Computed values

rhombohedral Sr2CuO2Cl (R-3m), v_O⁰, periodic cell with 24 atoms; N12-SX; computed widest gap near the Fermi level: 2.253 eV; computed gap between filled and empty levels: 2.253 eV
tetragonal CoPtNiAl3 (P4/mmm), Ag_Pt, substituted fraction x = 1/8; DFT-r2SCAN; density of states within about 0.4 eV of the Fermi level: 0.416 states/eV per atom
NbMnAs (P-62m), (10-10) surface, 16.7 Å film; DFT-PBEsol (remark: not the ground state; doubtful); work function: 4.01 eV
tetragonal MgAgCu2 (I4/mmm), (100) slab, 7.7 Å thin film; SCAN+rVV10 (remark: doubtful: it includes the strain energy of another functional's geometry); surface energy: 1.34 J/m2
hexagonal Mg2Cu3Zn (P63/mmc), Mg_Zn⁰, 36-atom cell, chemical potentials of the pure elements; PET-MAD-S 1.6 (machine-learned potential); defect formation energy: 0.65 eV
CdGaSbTe (R3m), Al substituting for Ga, 1 in 7; PET-MAD-S 1.6 (machine-learned potential); substitution energy: -0.16 eV
rhombohedral Sr3Bi2Se6 (R-3m), v_Se⁰ (next to 6 Sr), 33-atom cell, chemical potentials of the pure elements; PET-OMat-S+D3(BJ) (machine-learned potential); defect formation energy: 4.41 eV
monoclinic Fe3Pt4Ni2 (C2/m); r²SCAN+rVV10; density of states within about 0.2 eV of the Fermi level: 0.600 states/eV per atom; spin polarisation near the Fermi level: -56.92 %; largest spin moment on one atom: 3.385 μB
monoclinic Au3Cu2 (C2/m); PET-MAD-S 1.6 (machine-learned potential) (remark: without LO-TO splitting); top optical phonon: 161 cm-1
monoclinic Cs2Zn2STe2 (C2/m), (110) slab, 4.1 Å thin film; PET-OMat-S (machine-learned potential); surface energy: 0.11 J/m2
cubic LiMgPtSb (F-43m), (110) slab, 4.6 Å thin film; DFT-HSE06 (remark: doubtful: it includes the strain energy of another functional's geometry); surface energy: 0.68 J/m2
Zr2Pt3PdSi4 (P-4m2), neutral Si interstitial, 40-atom cell; DFT-r2SCAN; density of states within about 0.4 eV of the Fermi level: 0.389 states/eV per atom
monoclinic Y3Cu4Si2 (C2/m), (001) slab, 7.7 Å thin film; DFT-r2SCAN; density of states within about 0.2 eV of the Fermi level: 0.472 states/eV per atom
AgGaTe2 (P-4m2), neutral Ga interstitial, 32-atom cell, from the pure elements; DFT (LDA) (remark: doubtful: it includes the strain energy of another functional's geometry); defect formation energy: 0.67 eV
A15 Cr3Ge, Ga_Ge, doped with 25% gallium; LAK; density of states within about 0.4 eV of the Fermi level: 0.738 states/eV per atom
trigonal Pb2SnSTe2 (P3m1), (11-20) slab, 6.6 Å thin film; r²SCAN+rVV10+SOC; electron affinity: 4.08 eV
NaCl-type stannous selenide, (110) slab, 6.3 Å thin film; revTPSS; work function: 4.20 eV; vs measured: SnSe (Pnma): work function 3.9 eV
MnBiS2Br (C2/m); rev-vdW-DF2 (remark: not the ground state); largest spin moment on one atom: 4.339 μB
monoclinic Pb3S2Se (P21/m); MGGAC (remark: doubtful); hole mass (harmonic mean over directions): 0.157 m_e
hexagonal Laves phase Be2W, Ta_W, substituted fraction x = 1/12; TM; density of states within about 0.4 eV of the Fermi level: 0.257 states/eV per atom
rhombohedral FeCo2NiSe6 (R3), Cd_Co (site 1 of 2), substituted fraction x = 1/6; PET-OMat-S (machine-learned potential); substitution energy: 0.68 eV
tetragonal Mg4FeRh5 (P4/mmm), (101) slab, 6.0 Å thin film; DFT-HSE06 (remark: doubtful: it includes the strain energy of another functional's geometry); surface energy: 2.02 J/m2
trigonal caesium hexafluoroplatinate(IV) (P-3m1); DFT (LDA); volume: 16.7 Å³/atom
SrLaO4 (C2/m); SevenNet-l3i5 (machine-learned potential); volume: 16.7 Å³/atom
rhombohedral Cd2Zn5S5Se2 (R3m); DFT-HSE06; computed widest gap near the Fermi level: 2.413 eV; computed gap between filled and empty levels: 2.413 eV
tetragonal MgLa12In3 (P4/mmm); PET-OMat-S (machine-learned potential); elastic constant C44: 21.70 GPa; Poisson's ratio (Hill average): 0.296
Sn4Ge2S3Te3 (Pm), neutral S interstitial, 24-atom cell; DFT-HSE06; computed widest gap near the Fermi level: 0.680 eV; computed gap between filled and empty levels: 0.680 eV
Ti2C (P-3m1), neutral Ti interstitial, 27-atom cell, Ti-rich; DFT-HSE06 (remark: doubtful: it includes the strain energy of another functional's geometry); defect formation energy: 4.22 eV
GaAl3P2Sb2 (Cm); DFT-r2SCAN; computed band gap: 0.86 eV
γ′-Ni3Al (Pm-3m), Cu substituting for Al, 1 in 8; r²SCAN+rVV10; density of states within about 0.4 eV of the Fermi level: 0.690 states/eV per atom; spin polarisation near the Fermi level: -51.97 %; net spin moment of the cell: 8.428 μB; largest spin moment on one atom: 0.418 μB
monoclinic sodium metathioantimonite; DFT-HSE06; computed band gap: 1.65 eV; vs measured: optical gap 1.73 eV (at room temperature, by diffuse reflectance, on a powder)
tetragonal Sc3RhCo2 (P4/mmm), (101) slab, 8.9 Å thin film; DFT-PBEsol; largest spin moment on one atom: 0.679 μB